Simulation summary

| Formula | Space group | System | lab value | Method | Remark | Result |
|---|---|---|---|---|---|---|
| SnNbTi2 | No. 123 | - | - | DFT-r2SCAN | - | resistivity ρ at 300 K 31.5 μΩ·cm |
| In3BP3Sb | No. 38 | - | - | DFT-HSE06 | - | unit-cell edge length a 4.051 angstrom; b 8.034 angstrom; cell length c 11.60 angstrom; calculated density 5.012 g/cm^3; mean nearest-neighbour (NN) spacing 2.302 angstrom; average distance from In to its 4 nearest neighbors 2.582 angstrom |
| ordered Sn0.125Ge0.125Si0.75 | No. 25 | at p = 2 GPa | - | GFN1-xTB (tight binding) | - | minimum optical phonon frequency ω_min at the Γ point (imaginary modes negative) 37.93 cm^-1 |
| α-SnS | Pnma | +1.5% biaxial strain in the (001) plane | unstrained SnS (Pnma): volume 24.19 Å³/atom (diffraction) | SCAN+rVV10 | - | cell volume per atom 24.8 Å³ per atom |
| Zn2HgBeS4 | No. 160 | under uniaxial strain of -1.5% in the [1-100] direction | - | DFT-r2SCAN | - | minimum optical phonon frequency ω_min at the Γ point (imaginary modes negative) 27.99 cm^-1; average ε∞ 6.029; direction-averaged n(0) 2.455 |
| AgCs5Cl4 | No. 139 | under uniaxial strain of +1.6% in the [001] direction | - | r2SCAN+SOC | - | cell volume per atom 45.4 Å³ per atom |
| AlTaZrC | No. 186 | at the lattice parameters of TiTaAlC | - | BEEF-vdW | - | DOS within ~0.2 eV of EF 0.297 states/eV per atom |
| BiPb2I | No. 166 | - | - | DFT-r2SCAN | without LO-TO splitting | highest Γ-point phonon frequency 82 cm^-1 |
| AlV | No. 65 | - | - | DFT-HSE06 | - | calculated band gap Eg 0.00 eV |
| RuSrBa2O6 | No. 87 | (001)-plane biaxial strain: -1% | - | r2SCAN+D3(BJ) | not the ground state | net magnetic moment μ 0.20 Bohr magnetons per atom |
| Ga4AuAgCa6 | No. 139 | - | - | DFT-PBEsol | - | bulk modulus B 44 GPa |
| Nb5Si | No. 65 | - | - | DFT-r2SCAN | without LO-TO splitting | highest Γ-point phonon frequency 295 cm^-1 |